crystal & symmetry & system & lab value & method & remark & result \\
\hline
ScHgAl & P6$_3$/mmc & - & - & r2SCAN & - & theoretical electronic band gap 0.00 eV \\
V$_8$BC$_{13}$H$_{13}$Se$_{16}$ & P3 & double counting: fixed, bands: pbesol, kelvin: 600 & - & PBEsol+DMFT at 600 K with a fixed double counting & - & DMFT magnetic-ion character of the band-edge states (lesser of the two edge values, 0 if there is no gap or a broad band defines it) 0.00 % \\
MnOs$_3$ & P6$_3$/mmc & - & - & r2SCAN & - & average volume per atom 13.6 Å3/atom \\
CaMn$_3$Ge & P6/mmm & - & - & r2SCAN & - & net magnetic moment μ 0.00 Bohr magnetons per atom \\
RaAg$_2$Au$_4$ & P4$_2$/mnm & - & - & r2SCAN & - & net magnetic moment μ 0.00 Bohr magnetons per atom \\
BiNb$_2$O$_7$ & P2$_1$/c & - & - & r²SCAN+rVV10 & - & ΔH$_f$ -2.40 eV/atom \\
YPd$_{15}$Sn$_4$ & P4/mmm & - & - & the RPA on formation and cohesion (on r²SCAN's orbitals) & - & atomisation energy per atom within the random phase approximation (RPA) 4.19 eV/atom \\
MgNi$_2$Al & Fm$\bar{3}$m & - & - & PBEsol & - & shear modulus 56.6 GPa; modulus of elasticity 149 GPa \\
Ni$_2$Al$_2$Si & P$\bar{3}$m1 & - & - & r2SCAN & - & ΔH$_f$ -0.59 eV/atom \\
Co$_5$Al$_2$Te$_3$ & P4/mmm & - & - & r²SCAN+rVV10 & the magnetic order is undecided & highest magnetic moment on any atom 2.06 μ_B; μ$_{0M}$ 0.00 T; Fermi-level spin polarization magnitude 0.00 %; ferromagnetic stabilization energy relative to the lowest competing magnetic order -1 meV per magnetic atom \\
Ni$_3$Sn & I4/mmm & - & Ni3Sn (Fm-3m): volume = 13.37 Å³/atom (diffraction) & r2SCAN & - & average volume per atom 12.6 Å3/atom \\
Cu$_3$AgPO$_2$ & P1 & - & - & r²SCAN+rVV10 & - & ΔH$_f$ -0.79 eV/atom \\
SrAuSb & P6$_3$/mmc & - & - & r²SCAN+rVV10 & - & net magnetic moment μ 0.00 Bohr magnetons per atom \\
HgSnSe(001) surface & Cmme & - & - & r²SCAN+rVV10 & - & specific surface energy 0.31 J/m2 \\
Co$_7$Pd & Fm$\bar{3}$m & - & - & r2SCAN & - & net magnetic moment μ 1.71 Bohr magnetons per atom \\
SrGaRuO$_5$ & C2/c & - & - & r2SCAN & not an altermagnet & current spin polarization P (maximized over direction) 0.00 %; largest altermagnetic splitting between spin-up and spin-down bands 0.00 eV; average altermagnetic spin splitting 0.000 eV \\